Calculated properties

* Cs1 F6 Hg1 Li1 in #149: r2SCAN unit-cell parameter a 5.418 Å, c 6.601 Å, mass density 4.496 g/cm³, average nearest-neighbour interatomic distance 2.137 Å
* Hf1 Ni1 S4 Zr1 in #8: r2SCAN+rVV10 atomic volume 18.8 Å^3/atom
* CsRbH2Se2 in P1: PBEsol atomic volume 30.4 Å^3/atom
* Al2 B1 Ga3 N6 in #156: LDA atomic volume 10.2 Å^3/atom
* orthorhombic CaGeO3 perovskite: evGW0@PBEsol calculated minimum direct band gap 4.437 eV
* As1 Ge2 Ti3 Zr3 in #189: r2SCAN+D3(BJ) average DOS within approximately ±0.2 eV of the Fermi level 0.347 states/eV per atom
* Ge1 In2 S1 in #166: HSE06 atomic volume 22.5 Å^3/atom
* ordered Mo0.625W0.375 in #65: PBEsol electron-phonon coupling constant λ 0.365, electronic mean free path at T = 300 K 13.48 nm
* O2 Si1 in #182, +2.25% shear strain between [11-20] and [1-100]: HSE06 calculated minimum direct band gap 7.340 eV, energy relative to the unstrained structure 1.236 meV/atom, shear stress τ 1.124 GPa; vs experiment: unstrained O2 Si1 (P42/mnm): optical gap 8.75 eV (single crystal, 290 K, optical absorption threshold)
* As1 Bi1 Ca1 O6 in #149: BEEF-vdW hole effective mass (harmonic mean over directions) 4.108 m_e, Hill-averaged shear modulus G_H 45.87 GPa, Hill-averaged Young's modulus 117.8 GPa, elastic stiffness coefficient c11 206.9 GPa, elastic stiffness coefficient c12 98.12 GPa
* Au2 Se1 Te2 in #12: PBEsol heat of formation -0.03 eV atom⁻¹
* Cu4 Pt1 in #87: HSE06 average DOS within approximately ±0.4 eV of the Fermi level 0.253 states/eV per atom
* Cd1 Mg1 S3 Sn1 in #156, -0.5% biaxial strain in the (11-20) plane: r2SCAN energy relative to the unstrained structure 0.405 meV/atom, ⟨σ_∥⟩ (tension positive) -0.629 GPa
* Al1 In2 S2 Se2 in #12: AM05 calculated energy band gap 0.00 eV
* Pt in #225, +1% uniaxial strain along [001]: MEAM (force field) atomic volume 15.1 Å^3/atom; vs experiment: unstrained Pt (Fm-3m): volume 15.08 Å³/atom (diffraction)
* As1 Cu1 Se1 in #164: r2SCAN+D3(BJ) atomic volume 21.1 Å^3/atom; vs experiment: As1 Cu1 Se1 (Pbcn): volume 21.29 Å³/atom (diffraction)
* ordered Hf0.5Ti0.5Nb4 in #65, +4.5% biaxial strain in the (010) plane, other dimensions held: r2SCAN average DOS within approximately ±0.2 eV of the Fermi level 1.576 states/eV per atom
* Lu2 O2 Te1 in #164, on the lattice of Lu2O2Se: r2SCAN average nearest-neighbour interatomic distance 2.313 Å, average distance from the Te site to its 6 nearest neighbors 2.955 Å
* RaSnO3 in Pm-3m: r2SCAN+D3(BJ)-ATM total (electronic + ionic) dielectric constant 16.7
* La2 O1 Se1 in #123: LDA atomic volume 22.2 Å^3/atom
* Ba4P2IBr in P2/m: PET-OMat-S (machine-learned potential) Hill-averaged shear modulus G_H 13.67 GPa, Hill-averaged Young's modulus 34.52 GPa, Hill-averaged Poisson ratio 0.263, polycrystalline longitudinal sound velocity 3.164 km/s, polycrystalline transverse sound velocity 1.795 km/s, Debye temperature from elastic constants 173.7 K
* ordered Mg0.4Cd0.2Zn0.4O in #160: HSE06 calculated energy band gap 2.41 eV
* Ba2BiNbO6 in C2/m, +0.8% uniaxial strain along [001]: revM06 calculated minimum direct band gap 4.957 eV; vs experiment: Ba2BiNbO6 (double perovskite, R-3): smallest direct gap 3.24 eV (film, UV-vis transmission and reflection)
* Hf2TaSe4Te2 in C2/m: rVV10 lowest Γ-point phonon frequency excluding acoustic modes (imaginary reported as negative) 52.08 cm^-1
* Cd1 Pd6 V3 Zn2 in #65: r2SCAN+SOC average DOS within approximately ±0.4 eV of the Fermi level 0.669 states/eV per atom
* Te1 Zr2 in #164: r2SCAN (remark: without LO-TO splitting) highest-frequency Γ mode without LO–TO splitting 244 cm^-1
* C4 Hf2 Ta1 V3 in #5: MS-B86bl heat of formation -0.67 eV atom⁻¹
* Al1 Ir1 Nb1 Ti1 in #216: HSE06 (remark: not the ground state) heat of formation -0.69 eV atom⁻¹
* Hg2AsI2 in P-1: r2SCAN+D3(BJ) unit-cell parameter a 7.179 Å, cell parameter along the b axis 7.498 Å, c 7.594 Å, mass density 7.166 g/cm³, average nearest-neighbour interatomic distance 2.601 Å, shortest I nearest-neighbour distance 2.737 Å
* Ir8 Mn1 in #139: MACE-MPA-0 (machine-learned potential) lowest Γ-point phonon frequency excluding acoustic modes (imaginary reported as negative) 98.61 cm^-1
* Cs1 H2 I1 in #59, +1.6% biaxial strain in the (001) plane: PBEsol lowest Γ-point phonon frequency excluding acoustic modes (imaginary reported as negative) -131.5 cm^-1, one-third of the trace of the high-frequency dielectric tensor 2.906, direction-averaged n(0) 1.705
* Al6 As4 Ga1 P3 in #160: r2SCAN+SOC atomic volume 21.8 Å^3/atom